Na$_{3}$V$_{5}$O$_{14}$ in P31m, trigonal by r2SCAN meta-GGA => total magnetic moment per atom 0.00 Bohr magnetons per atom
SrRuO3 in I4/mcm by DFT (PBE) => total magnetic moment per atom 0.38 Bohr magnetons per atom [observed: SrRuO3 (orthorhombic distorted perovskite (GdFeO3 type), Pnma): saturation moment per atom 0.28 μB (high-field magnetization)]
L12 Ni$_{3}$Fe in Pm$\bar{3}$m, cubic by DFT (PBEsol) => total magnetic moment per atom 1.20 Bohr magnetons per atom [observed: saturation moment per atom 1.183 μB (magnetic induction)]
V9Ag3O16 in P-4m2 by r2SCAN meta-GGA => total magnetic moment per atom 0.57 Bohr magnetons per atom
NbRu$_{2}$Mn in Fm$\bar{3}$m, cubic by DFT-LDA => total magnetic moment per atom 1.00 Bohr magnetons per atom
LiFe$_{6}$SnGe$_{3}$ in R3m, rhombohedral by MS2 => total magnetic moment per atom 0.83 Bohr magnetons per atom
O3-potassium chromium disulfide, -3.6% biaxial strain in the (0001) plane by TASK => total magnetic moment per atom 0.75 Bohr magnetons per atom
Y$_{3}$Ni$_{13}$B$_{2}$ in P6/mmm, hexagonal by LDA (VWN) => total magnetic moment per atom 0.00 Bohr magnetons per atom [observed: Y3Ni13B2 (phase not stated): saturation moment per atom 0.0139 μB (5 K, in 5 T, weak ferromagnetism)]